{"compound": "BiSbTe₃", "space_group": "R3m, #160", "system": "under 8 GPa", "method": "PBEsol", "density of electronic states g(E) within roughly 0.2 eV on either side of the Fermi level [states/eV per atom]": 0.514}
{"compound": "β-tin elemental silicon", "method": "PBEsol+D3", "density of electronic states g(E) within roughly 0.2 eV on either side of the Fermi level [states/eV per atom]": 0.355, "⟨vF⟩ [10⁵ m/s]": 12.57}
{"compound": "AgMoO₃", "space_group": "Pm3̄m, #221", "method": "WC", "density of electronic states g(E) within roughly 0.2 eV on either side of the Fermi level [states/eV per atom]": 0.234}
{"compound": "ThPt₂Si₂", "space_group": "I4/mmm, #139", "system": "biaxially strained by -3.6% in the (100) plane, cell otherwise fixed", "method": "PBEsol", "density of electronic states g(E) within roughly 0.2 eV on either side of the Fermi level [states/eV per atom]": 0.463, "ΔE vs. the undeformed cell [meV/atom]": 67.44, "mean biaxial stress (tension positive) [GPa]": -18.73}
{"compound": "TaPdGe", "space_group": "P4/nmm, #129", "method": "r2SCAN", "density of electronic states g(E) within roughly 0.2 eV on either side of the Fermi level [states/eV per atom]": 0.619}
{"compound": "PbSi₄Ge₅", "space_group": "I4̄m2, #119", "system": "biaxially strained by -1% in the (001) plane", "method": "PBE", "density of electronic states g(E) within roughly 0.2 eV on either side of the Fermi level [states/eV per atom]": 0.086, "ΔE vs. the undeformed cell [meV/atom]": 1.834, "mean biaxial stress (tension positive) [GPa]": -1.212}
{"compound": "rocksalt scandium monoantimonide", "space_group": "Fm3̄m, #225", "method": "LDA", "density of electronic states g(E) within roughly 0.2 eV on either side of the Fermi level [states/eV per atom]": 0.188, "⟨vF⟩ [10⁵ m/s]": 6.403}
{"compound": "InFeO₃", "space_group": "P6₃/mmc, #194", "system": "biaxially strained by -3% in the (0001) plane", "method": "SCAN", "density of electronic states g(E) within roughly 0.2 eV on either side of the Fermi level [states/eV per atom]": 0.242, "spin polarization ratio near the Fermi energy [%]": 44.12, "maximum local spin moment [Bohr magnetons]": 4.048}
{"compound": "LaCrGe₃", "space_group": "P6₃/mmc, #194", "method": "r2SCAN", "density of electronic states g(E) within roughly 0.2 eV on either side of the Fermi level [states/eV per atom]": 0.397, "spin polarization ratio near the Fermi energy [%]": 34.09, "maximum local spin moment [Bohr magnetons]": 2.377, "experimental value": "ordered moment = 1.22 μB (for Cr, by neutron diffraction)"}
{"compound": "TiCrC₂", "space_group": "R3̄m, #166", "system": "biaxially strained by +1.5% in the (0001) plane", "method": "WC", "density of electronic states g(E) within roughly 0.2 eV on either side of the Fermi level [states/eV per atom]": 0.547, "⟨vF⟩ [10⁵ m/s]": 2.698}
{"compound": "InAsAl2P4", "space_group": "P3m1", "method": "PBEsol", "remark": "doubtful", "density of electronic states g(E) within roughly 0.2 eV on either side of the Fermi level [states/eV per atom]": 0.149}
{"compound": "Zn₂SSe", "space_group": "Amm2, #38", "method": "rev-vdW-DF2", "density of electronic states g(E) within roughly 0.2 eV on either side of the Fermi level [states/eV per atom]": 0.159, "⟨vF⟩ [10⁵ m/s]": 3.306}
{"compound": "AsVSe₄", "system": "nanosheet", "method": "PBEsol", "remark": "doubtful", "density of electronic states g(E) within roughly 0.2 eV on either side of the Fermi level [states/eV per atom]": 0.343}
{"compound": "TiMoCN", "space_group": "P3m1", "system": "+1% uniaxial strain along [1-100]", "method": "LDA", "density of electronic states g(E) within roughly 0.2 eV on either side of the Fermi level [states/eV per atom]": 0.375}
{"compound": "NiAg", "space_group": "R3̄m, #166", "method": "revPBE", "remark": "doubtful", "density of electronic states g(E) within roughly 0.2 eV on either side of the Fermi level [states/eV per atom]": 1.009}
{"compound": "AuF (gold monofluoride)", "space_group": "I4/mmm, #139", "method": "revTPSS", "density of electronic states g(E) within roughly 0.2 eV on either side of the Fermi level [states/eV per atom]": 0.998, "⟨vF⟩ [10⁵ m/s]": 1.999}